DFT results

We ran DFT-r2SCAN on CaMg2 (space group P63/mmc) and found that its shear elastic modulus is 22 GPa and its Young's modulus of elasticity is 54 GPa. As measured, it has a shear modulus of 21.3 GPa (single crystal, Hill average of measured single-crystal elastic constants).
We ran r2SCAN+U on tenorite (CuO) and found that its shear elastic modulus is 29 GPa and its Young's modulus of elasticity is 79 GPa. As measured, it has a shear modulus of 47 GPa (polycrystal, measured elastic data extrapolated to full density) and a Young's modulus of 125 GPa (polycrystal, measured elastic data extrapolated to full density).
When rhombohedral InNaO2 (space group R-3m) is calculated with DFT-r2SCAN, the shear elastic modulus is 65 GPa and the Young's modulus of elasticity is 161 GPa.
We ran DFT-HSE06 on monoclinic Ca4N2BrF (space group Pm) and found that its calculated band gap is 2.75 eV.
When tetragonal Os4ThB4 (space group P42/n) is calculated with DFT-r2SCAN, the formation energy is -0.48 eV atom⁻¹.
We ran DFT-r2SCAN on orthorhombic Ga2ZnPt5 (space group Cmmm) and found that its incompressibility is 218 GPa.
When the (100) facet of orthorhombic CoMnAs (space group Pnma) is calculated with DFT-r2SCAN, the work function φ is 3.71 eV.
When monoclinic KCaSiO4H (space group P21) is calculated with r2SCAN+rVV10, the shear elastic modulus is 45 GPa and the Young's modulus of elasticity is 113 GPa.
We ran DFT-r2SCAN on the (331) facet of AuBe5-type Ni5Hf and found that its surface energy γ is 2.56 J m⁻².
When orthorhombic PtLu (space group Pnma) is calculated with the RPA on formation and cohesion (on r2SCAN's orbitals), the E_f (RPA) is -1.28 eV atom⁻¹ and the atomisation energy per atom within the random phase approximation (RPA) is 6.10 eV atom⁻¹. When PtLu (Pnma) is measured, the formation enthalpy is -236.8 kJ/mol (298 K, high temperature calorimetry).
We ran r2SCAN+rVV10 on rhombohedral Pb3As2 (space group R-3m) (ISPIN = 1) and found that its formation energy is -0.10 eV atom⁻¹.
We ran DFT-r2SCAN on orthorhombic Ta3O7F (space group Cmmm) and found that its formation energy is -3.10 eV atom⁻¹.
When Ba3Mn2O7 (space group I4/mmm) is calculated with r2SCAN+U, the mass per unit volume is 6.49 g/cm3.
We ran DFT-r2SCAN on hexagonal Fe5ZrSi3 (space group P63/m) and found that its formation energy is -0.34 eV atom⁻¹.
We ran DFT-r2SCAN on tetragonal Mo5Ge3 (space group I4/mcm) and found that its formation energy is -0.10 eV atom⁻¹.
When NiAs-type PtSn (space group P63/mmc) is calculated with the RPA on formation and cohesion (on r2SCAN's orbitals) (remark: from white Sn), the E_f (RPA) is -0.656 eV atom⁻¹. Measurements on it find a formation enthalpy of -117.2 kJ/mol (298 K, direct calorimetry).
When half-Heusler IrZrSb is calculated with DFT-r2SCAN, the relative energy of the PbFCl-type structure is 400 meV atom⁻¹.
We ran AFQMC on cohesion (with the RPA's size correction) on trigonal Ca2SF2 (space group P-3m1) and found that its atomisation energy per atom calculated with AFQMC is 5.144 eV atom⁻¹ and its fraction of the cohesive energy due to electron correlation is 24 %.
We ran r2SCAN+rVV10 on V2O5 (space group C2/m) and found that its static dielectric constant ε0 is 17.5. Experiment gives V2O5 (Pmmn) a static permittivity of 14.
When Cr3Ge (space group Pm-3n) is calculated with DFT-PBEsol, the shear elastic modulus is 145 GPa and the Young's modulus of elasticity is 365 GPa.
When tetragonal SnAg2CaS4 (space group P-42m) is calculated with DFT-r2SCAN, the incompressibility is 50 GPa.
We ran DFT-r2SCAN on the (110) surface of Y5Al3C4 (space group P4/mbm) and found that its work function φ is 3.59 eV.
We ran DFT-r2SCAN on B8 BaO and found that its net spin moment is 0.00 μ_B/atom.
When ilmenite-type ZnTiO3 (space group R-3) is calculated with DFT-HSE06, the K_HSE06 is 192 GPa, the shear modulus calculated with the HSE06 hybrid functional is 60 GPa and the E (HSE06) is 163 GPa.
When monoclinic Ni5O12As2 (space group C2/m) is calculated with DFT-r2SCAN, the largest local moment is 1.37 μ_B, the volume magnetization μ0M is 0.00 T, the absolute DOS spin polarization at EF is 95 % and the ferromagnetic stabilization energy relative to the lowest competing magnetic order is -17 meV per magnetic atom.
When monoclinic BiAg3Te4 (space group C2/m) is calculated with DFT-HSE06, the calculated band gap is 0.00 eV.
We ran DFT-r2SCAN on the (11-20) facet of trigonal V2MnBaK2O8 (space group P-3m1) and found that its E_vac − E_VBM is 5.02 eV.
We ran DFT-r2SCAN on double perovskite RuLa2NaO6 and found that its formation energy is -2.66 eV atom⁻¹.
We ran DFT-r2SCAN on Fe4CoSiB2 (space group I4/mcm) and found that its largest local moment is 2.27 μ_B, its volume magnetization μ0M is 1.52 T, its absolute DOS spin polarization at EF is 54 % and its ferromagnetic stabilization energy relative to the lowest competing magnetic order is 17 meV per magnetic atom. Experiment gives Fe4CoSiB2 (alloy, tetragonal Cr5B3 type, I4/mcm) a saturation moment per atom of 0.905 μB (5 K, SQUID magnetometry).
We ran r2SCAN+U on the (100) facet of tetragonal Ni2AgKF6 (space group P4/mmm) and found that its surface energy γ is 0.59 J m⁻².
We ran DFT-r2SCAN on chalcopyrite CuGaS2 (space group I-42d) and found that its formation energy is -0.71 eV atom⁻¹.
We ran DFT-r2SCAN on CsCl-type CaPd (space group Pm-3m) and found that its formation energy is -0.66 eV atom⁻¹.